Computed values

r²SCAN gives Sc₃B₄C (Cm, #8) a cell volume per atom of 11 Å³ per atom.
r²SCAN gives SrCa2BiN3 (C2/m) a cell volume per atom of 21 Å³ per atom.
r²SCAN gives Ir₂O₃F (P321, #150) a calculated energy gap of 0.0 eV.
r²SCAN+rVV10 gives Ga₂Fe₂Te₅ (P2, #3) a heat of formation of -0.2 eV/atom.
r²SCAN predicts that AgInF4 (R-3m) has a heat of formation of -2.2 eV/atom.
r²SCAN+rVV10 gives PbNa₃Se (R3̄m, #166) a magnetic moment of 0.0 μB per atom.
r²SCAN predicts that TiMn2C (P4/nmm) has a bulk modulus B of 129 GPa.
r²SCAN+rVV10 predicts that Pb₂SbF (R3̄m, #166) has a heat of formation of -0.9 eV/atom.
r²SCAN gives V14Mo31N48 (P-31m) a shear modulus G of 247.8 GPa and a Young's modulus of 601 GPa.
r²SCAN predicts that CrNb11N6 (Cm) (remark: the magnetic order is undecided) has a magnetic moment of 0.0 μB per atom.
r²SCAN gives Cd₂CaCl₆ (Pnnm, #58) a cell volume per atom of 26 Å³ per atom.
HSE06 gives In2TeS4 (I4/m) a calculated minimum direct band gap of 2.71 eV.
r²SCAN predicts that NiLi₂N (P3̄m1, #164) has a cell volume per atom of 11 Å³ per atom.
r²SCAN predicts that PbMn₄As₂ (R3̄m, #166) has a magnetic moment of 0.0 μB per atom.
r²SCAN predicts that the (001) surface of TaFe7C (Cmmm) has a specific surface energy of 2.3 J m⁻².
r²SCAN predicts that LiSbO₃(011) (Pnna, #52) has a specific surface energy of 1.1 J m⁻².
r²SCAN+rVV10 gives VMn₄Cu₃Te₈ (P4̄2m, #111) a heat of formation of -0.4 eV/atom.
Experimentally, Mn3WO6 (Ni3TeO6-type, R3) has an ordered moment of 4.4 μB (for Mn, 5 K, neutron powder diffraction). r²SCAN+U predicts that Mn3WO6 (R-3) (remark: the magnetic order is undecided) has a maximum magnetic moment on an individual atom of 4.14 μB, a net magnetization of 0.49 T and an energy of the lowest non-ferromagnetic order relative to the ferromagnetic state of -13 meV per magnetic atom.
r²SCAN+U gives V₂As₂O₇ (I4₁md, #109) a magnetic moment of 0.0 μB per atom.
r²SCAN+rVV10 gives ZnCu₂As₂ (R3̄m, #166) a density ρ of 6.40 g/cm^3, a decomposition energy (negative if stable) of 57 meV atom⁻¹, an E_coh of 3.28 eV/atom and a D(EF) of 0.28 per eV per atom.
r²SCAN gives Co2Ni6Cu2H5 (P-3m1) a decomposition energy (negative if stable) of 47 meV atom⁻¹ and a D(EF) of 0.51 per eV per atom.
r²SCAN+rVV10 gives ZnAg₄S₃ (Pca2₁, #29) a density ρ of 6.42 g/cm^3, a decomposition energy (negative if stable) of 13 meV atom⁻¹ and an E_coh of 3.26 eV/atom.
r²SCAN+rVV10 gives Hg₂Se (R3̄m, #166) a cell volume per atom of 28 Å³ per atom.
r²SCAN predicts that LiBC (P6₃/mmc, #194) has a cell volume per atom of 8 Å³ per atom.
Experiment gives CaSO4 (anhydrite, Cmcm) an electronic permittivity of 2.5 (polycrystal, at optical frequencies). r²SCAN predicts that CaSO4 (P213) has a r2SCAN electronic dielectric constant of 2.21.
r²SCAN predicts that Ni3Pt4 (I4/mmm) has a maximum magnetic moment on an individual atom of 1.03 μB, a net magnetization of 0.53 T, an absolute DOS spin polarization at EF of 56 % and an energy of the lowest non-ferromagnetic order relative to the ferromagnetic state of 7 meV per magnetic atom.
r²SCAN predicts that pyrochlore Sc₂Si₂O₇ (Fd3̄m, #227) has a magnetic moment of 0.0 μB per atom.
r²SCAN+rVV10 predicts that Ir₂Ni₂S₅ (Cm, #8) has a heat of formation of -0.5 eV/atom.
r²SCAN predicts that AlTaOs₂(221) (Fm3̄m, #225) has a WF of 4.6 eV.
r²SCAN+U+rVV10 predicts that TiCF₇ (P2, #3) has a heat of formation of -2.8 eV/atom.
r²SCAN predicts that WNi3Cu2 (C2/m) has a density ρ of 11.65 g/cm^3, a decomposition energy (negative if stable) of 120 meV atom⁻¹, an E_coh of 4.88 eV/atom and a D(EF) of 0.52 per eV per atom.
r²SCAN+rVV10 gives Co₂MnO₆H (Pmn2₁, #31) a maximum magnetic moment on an individual atom of 2.33 μB, a net magnetization of 0.29 T, an absolute DOS spin polarization at EF of 100 % and an energy of the lowest non-ferromagnetic order relative to the ferromagnetic state of 19 meV per magnetic atom.